{"formula": "orthorhombic GeWO5", "sg": "Amm2, No. 38", "xc": "PET-OMat-S (machine-learned potential)", "V/N [Å3/atom]": 13.0}
{"formula": "trigonal HfMoN2", "sg": "P-3m1, No. 164", "xc": "DFT (r2SCAN)", "V/N [Å3/atom]": 10.9}
{"formula": "orthorhombic TiVO4", "sg": "Cmmm, No. 65", "case": "+1.6% biaxial strain in the (100) plane", "xc": "MACE-MPA-0 (machine-learned potential)", "V/N [Å3/atom]": 10.8}
{"formula": "zinc-blende cupric oxide", "case": "at 1 GPa", "xc": "DFT-PBE", "V/N [Å3/atom]": 11.6, "measured": "CuO (C2/c) at ambient pressure: volume = 10.13 Å³/atom (diffraction)"}
{"formula": "hexagonal WC", "sg": "P-6m2", "case": "-1% biaxial strain in the (0001) plane", "xc": "DFT (r2SCAN)", "V/N [Å3/atom]": 10.2, "measured": "unstrained WC (P-6m2): volume = 10.38 Å³/atom (diffraction)"}
{"formula": "RbAgO", "sg": "I4/mmm", "xc": "DFT (r2SCAN)", "V/N [Å3/atom]": 24.4, "measured": "volume = 23.74 Å³/atom (diffraction)"}
{"formula": "hexagonal ordered InGa0.5Al0.5O3", "sg": "P-6m2, No. 187", "case": "-1.5% biaxial strain in the (11-20) plane", "xc": "SevenNet-l3i5+D3(BJ) (machine-learned potential)", "V/N [Å3/atom]": 11.3}
{"formula": "tetragonal SrZn2Ge2", "sg": "I4/mmm, No. 139", "case": "-1% biaxial strain in the (001) plane", "xc": "SevenNet-0 (machine-learned potential)", "V/N [Å3/atom]": 20.9}
{"formula": "Li2TaSbO6", "sg": "R-3", "xc": "DFT-PBE", "V/N [Å3/atom]": 10.8}
{"formula": "half-Heusler LaPtBi", "sg": "F-43m", "xc": "DFT-PBEsol", "V/N [Å3/atom]": 27.0}
{"formula": "cubic MnLi", "sg": "Pm-3m, No. 221", "xc": "DFT-PBE", "V/N [Å3/atom]": 14.6}
{"formula": "SrPbTi2O6", "sg": "I-42m", "xc": "MACE-MPA-0 (machine-learned potential)", "V/N [Å3/atom]": 12.4}